1. Ag1 O2 Sc1 (P6$_{3}$/mmc), lattice fixed to that of AgGaO$_{2}$: HSE03 theoretical band gap 3.12 eV; vs measured: unstrained Ag1 O2 Sc1 (R-3m): optical gap 3.8 eV (powder, diffuse reflectance)
2. perovskite potassium magnesium hydride, under uniaxial strain of -2.25% in the [111] direction, other dimensions fixed: PBE+D3(BJ) hole mass (harmonic mean over directions) 0.680 m_e, energy relative to the unstrained cell 2.049 meV/atom, uniaxial stress, positive in tension -2.224 GPa
3. Al1 B1 N2 (R3m): HSE06@PBE theoretical band gap 4.46 eV
4. chalcopyrite silver aluminum sulfide (I-42d): GGA-PBEsol volume 20.7 Å³/atom; vs measured: volume 20.80 Å³/atom (diffraction)
5. CuPd (Pm-3m), on the lattice of BePd: GGA-PBE (remark: doubtful) density of states within about 0.2 eV of the Fermi level 0.623 states/eV per atom
6. half-Heusler ScPdSb: GGA-PBEsol shear modulus (Hill average) 51.20 GPa, Young's modulus (Hill average) 133.2 GPa, elastic constant C11 164.9 GPa, elastic constant C12 84.91 GPa, elastic constant C44 60.39 GPa, highest zone-centre vibration of the computed cell 235.6 cm⁻¹
7. diamond (carbon), under uniaxial strain of +1.6% in the [001] direction, other dimensions fixed: GGA-PBE energy relative to the unstrained cell 4.745 meV/atom, uniaxial stress, positive in tension 16.52 GPa
8. O3-NaRhO$_{2}$, under biaxial strain of -1.5% in the (0001) plane: HSE06@PBE theoretical smallest direct gap 3.286 eV; vs measured: unstrained NaRhO2 (R-3m): band gap 1.8 eV (298 K, UV-vis diffuse reflectance)
9. LiMgAs (F-43m): GGA-PBEsol (remark: without LO-TO splitting) highest zone-center phonon frequency 326 cm-1
10. NaCl-type cesium iodide: GGA-PBEsol Poisson's ratio (Hill average) 0.307, longitudinal speed of sound in a polycrystal 2.034 km/s, transverse speed of sound in a polycrystal 1.074 km/s, elastic Debye temperature 93.49 K; vs measured: CsI (CsCl structure, Pm-3m): transverse speed of sound 1.267 km/s (polycrystal, derived from elastic constants and density, VRH average); CsI (CsCl type, Pm-3m): Poisson's ratio 0.26, longitudinal speed of sound 2.225 km/s (286 K, Hill average of single-crystal elastic constants, ultrasonic pulse); CsI (Pm-3m): Debye temperature 115 K (from elastic constants)
11. AgCuAl3 (P3m1): PW91 volume 16.8 Å³/atom
12. 6H-silicon carbide (P6$_{3}$mc), +2.4% biaxial strain in (11-20), no Poisson relaxation: r2SCAN+D4 theoretical band gap 2.19 eV; vs measured: unstrained SiC (6H, P63mc): band gap 3.0 eV (UV-Vis-NIR transmission)
13. Cu1 Li2 Sb1 (F-43m): PET-OMat-S (machine-learned potential) volume 15.9 Å³/atom
14. Cd1 S2 Sn1 (P3m1), lattice fixed to that of CdZnS$_{2}$: GGA-PBEsol density of states within about 0.2 eV of the Fermi level 0.170 states/eV per atom, mean Fermi velocity 4.026 10⁵ m/s
15. lithium oxide (Fm-3m): GLLB-SC (remark: doubtful) mean electron effective mass 0.82 m_e
16. Ga1 N3 Sc1 Y1 (P3m1): PET-OMAD-S (machine-learned potential) formation energy -1.31 eV/atom